DFT (LDA) gives ordered Sc0.75In0.25N (No. 221) (on the lattice of Sc3TiN4) (remark: without LO-TO splitting) a highest zone-center phonon of 618 cm⁻¹.
DFT (PBE) predicts that rutile tin dioxide (No. 136) (at 8 GPa) (remark: without LO-TO splitting) has a highest zone-center phonon of 747 cm⁻¹. As measured, SnO2 (P42/mnm) at ambient pressure has a highest zone-centre phonon of 781 cm⁻¹ (Raman).
DFT (PBE) predicts that trigonal selenium (No. 154) (remark: without LO-TO splitting) has a highest zone-center phonon of 226 cm⁻¹. Experimentally, it has a highest zone-centre phonon of 29.5 meV (trigonal, A1 mode, Raman).
PET-OMat-S (machine-learned potential) predicts that MoNiSi2 (No. 31) (remark: without LO-TO splitting) has a highest zone-center phonon of 441 cm⁻¹.
PET-OMat-S (machine-learned potential) gives La2ScHf (No. 25) (remark: without LO-TO splitting) a highest zone-center phonon of 125 cm⁻¹.
PET-OMAD-S (machine-learned potential) gives a sheet of HfSSe (remark: without LO-TO splitting) a highest zone-center phonon of 301 cm⁻¹.
DFT (PBEsol) gives rocksalt vanadium carbide (No. 225) (remark: without LO-TO splitting) a highest zone-center phonon of 569 cm⁻¹.
DFT (PBEsol) predicts that gallium oxide (Ga2O3) (No. 160) (remark: without LO-TO splitting) has a highest zone-center phonon of 692 cm⁻¹. As measured, Ga2O3 (β, C2/m) has a highest zone-centre phonon of 766.7 cm⁻¹ (298 K, Ag(10), highest Raman-active mode).
PET-OMat-S+D3(BJ) (machine-learned potential) gives InGa3TeSe3 (No. 156) (+3% uniaxial strain along [11-20]) (remark: without LO-TO splitting) a highest zone-center phonon of 282 cm⁻¹.
SevenNet-0 (machine-learned potential) gives CdScGaC2 (No. 115) (remark: without LO-TO splitting) a highest zone-center phonon of 529 cm⁻¹.
SevenNet-0 (machine-learned potential) gives SrCaSn2O6 (No. 123) (remark: without LO-TO splitting) a highest zone-center phonon of 747 cm⁻¹.
MEAM (force field) predicts that β-nickel monoaluminide (remark: without LO-TO splitting) has a highest zone-center phonon of 307 cm⁻¹.
DFT (PBEsol) gives a 2D sheet of ordered Hf0.5Zr0.5S2 (+2.4% uniaxial strain along a shortest lattice vector, other dimensions held) (remark: without LO-TO splitting) a highest zone-center phonon of 326 cm⁻¹.
DFT (PBE) gives MgCdZn2O4 (No. 160) (remark: without LO-TO splitting) a highest zone-center phonon of 592 cm⁻¹.
MACE-MPA-0 (machine-learned potential) predicts that Sr4ScNbS8 (C2/m) (remark: without LO-TO splitting) has a highest zone-center phonon of 392 cm⁻¹.
PET-OMat-S (machine-learned potential) predicts that NaLiZr4O8 (No. 216) (remark: without LO-TO splitting) has a highest zone-center phonon of 545 cm⁻¹.